Simulation summary

The (100) surface of ThCrS3 (space group Pnma) (3.5 Å film) was studied in DFT (PBEsol) (remark: not the ground state), where its ionization potential (IP) equals 5.19 eV.
Within DFT-LDA, BiAuCa (space group F-43m, #216) is found to have a density of states N(E) averaged over approximately E_F ± 0.2 eV of 0.120 states/eV per atom.
Zn substituting for Au in Y6AuAg5 (space group P2/m) (1 in 4) was studied in SOGGA, where its density of states N(E) averaged over approximately E_F ± 0.4 eV equals 0.789 states/eV per atom.
A neutral vacancy on the Pt sublattice (v_{Pt}) (next to 8 Pt and 4 Zr) in Pt6VZr (space group P4/mmm, #123) (32 atoms per supercell) was studied in r2SCAN meta-GGA (remark: doubtful), where its M_tot per cell equals 6.431 μB.
When CoPdO2 (R-3m) is measured, the work function is 7.8 eV (single crystal, (0001) face, scanning tunnelling microscopy). Within DFT-LDA, a delafossite CoPdO2(11-20) slab (5.6 Å thick film) is found to have a vacuum work function of 4.88 eV.
a SnGe3(0 0 1) slab (space group Cmcm, #63) (d_slab = 8.3 Å, hydrogen termination) was studied in HISS (remark: doubtful: this k-mesh is coarse for a metal), where its ionization potential (IP) equals 4.94 eV.
Within HSE06 hybrid DFT, a Cu2Ca2PAs(11-20) slab (space group P-6m2, #187) (4.1 Å thick film) is found to have a conduction band minimum below the vacuum level of 2.67 eV.
a GaPdF6(0 1 0) slab (space group P-1, #2) (11.2 Å thick film) was studied in HSE06 hybrid DFT (remark: doubtful: it includes the strain energy of another functional's geometry), where its γ_surf equals 0.17 J/m².
Within PBEsol+DMFT, VNbGe2Sb2 (space group P4mm, #99) is found to have a largest lasting magnetic moment of any d shell in the paramagnetic regime of 0.213 μB and a maximum equal-time d-shell moment of 1.872 μB.
Within DFT-LDA, an elemental rhodium(0 0 1) slab (13.2 Å thick film) is found to have a density of states N(E) averaged over approximately E_F ± 0.2 eV of 1.445 states/eV per atom.
a GaMg3(0001) slab (space group R-3m, #166) (9.9 Å thick film) was studied in DFT (PBEsol) (remark: doubtful: the k-mesh, or the interpolation on it, may be too coarse), where its density of states N(E) averaged over approximately E_F ± 0.2 eV equals 0.483 states/eV per atom.
Y5Ge3 (space group P63/mcm) was studied in r2SCAN meta-GGA, where its density of states N(E) averaged over approximately E_F ± 0.4 eV equals 0.524 states/eV per atom.